Computed values

ZrSHCl [No. 160] | r2SCAN+D3(BJ) | lowest q = 0 optical phonon frequency ν<sub>opt</sub> (minus sign if imaginary) 186.9 cm⁻¹
SnAlGa<sub>4</sub>Ni<sub>6</sub> [No. 139] | DFT-PBEsol | N(E) within ~0.4 eV of E<sub>F</sub> 0.390 states/eV per atom | Voigt–Reuss–Hill shear modulus 45.55 GPa | polycrystalline Young's modulus (Hill) 125.3 GPa | elastic modulus C<sub>11</sub> 260.1 GPa | elastic modulus C<sub>12</sub> 95.00 GPa | elastic modulus C<sub>13</sub> 148.6 GPa
NiCu2 [Cmcm], on the lattice of TiCu2 | DFT-r2SCAN | nearest-neighbor distance averaged over all atoms 2.569 angstrom | mean bond length between the Ni site and its 12 nearest neighbours 2.636 angstrom
Cu<sub>3</sub>Au<sub>2</sub> [No. 139], pressurized to 3 GPa | HSEsol | calculated electronic band gap 0.00 eV
HfZr2Cu [P4/mmm], +0.8% biaxial strain in the (001) plane | DFT (LDA) | N(E) within ~0.2 eV of E<sub>F</sub> 0.818 states/eV per atom | avg. Fermi velocity v<sub>F</sub> 3.056 10⁵ m/s | energy relative to the unstrained structure 1.009 meV/atom | average in-plane normal stress (+ tensile, − compressive) 1.029 GPa
CuLa<sub>3</sub>N [No. 123] | WC (remark: doubtful) | N(E) within ~0.2 eV of E<sub>F</sub> 0.793 states/eV per atom
AlNi<sub>2</sub>Mg [No. 123] | DFT-HSE06 | mean atomic volume 12.8 Å³ per atom
ZrLaAs [No. 129] | DFT-PBEsol | bulk modulus 84 GPa
Al<sub>5</sub>Ta<sub>3</sub> [No. 65] | GAM | lowest q = 0 optical phonon frequency ν<sub>opt</sub> (minus sign if imaginary) 99.20 cm⁻¹
PbBa<sub>4</sub>O<sub>5</sub> [No. 79], +1% (001) biaxial strain | DFT-r2SCAN | energy relative to the unstrained structure 1.687 meV/atom | average in-plane normal stress (+ tensile, − compressive) 1.287 GPa
BiSr<sub>2</sub>I [No. 166] | DFT-PBEsol (remark: doubtful) | direction-averaged optical dielectric constant 7.593 | static refractive index n(0) averaged over directions 2.756
ZnMg<sub>5</sub>O<sub>6</sub> [No. 187], pressurized to 4 GPa | DFT-HSE06 | calculated electronic band gap 4.52 eV
Al<sub>3</sub>InP<sub>2</sub>Sb<sub>2</sub> [No. 5] | r2SCAN+SOC (remark: doubtful: it includes the strain energy of another functional's geometry) | formation energy per atom -0.42 eV per atom
monoclinic ZrO<sub>2</sub> | PBE0 | calculated minimum direct energy gap 6.024 eV; vs observed: smallest direct gap = 5.3 eV (monoclinic, electron energy loss spectroscopy)
ordered BaSe<sub>0.75</sub>Te<sub>0.25</sub> [No. 139], ε_[110] = -0.5%, uniaxial | DFT-r2SCAN (remark: without LO-TO splitting) | maximum zone-center phonon frequency (no LO-TO splitting) 132 cm⁻¹
ZnRb<sub>4</sub>P<sub>2</sub> [No. 166] | r2SCAN+SOC | average electron effective mass 0.29 m₀